Calculated properties

RbHI$_2$ [I4/mcm] / HSE / calculated VBM–CBM gap: 4.71 eV
alpha-vanadia [Pmmn], +1% biaxial strain in the (001) plane / r²SCAN (remark: doubtful: two programs disagree under PBEsol) / unit-cell parameter c: 4.280 Å / shortest bond length from O to its first coordination sphere: 1.574 Å [observed: V2O5 (Pmmn): a = 3.545, b = 11.498, c = 4.345 Å (diffraction, on the paper's own axes)]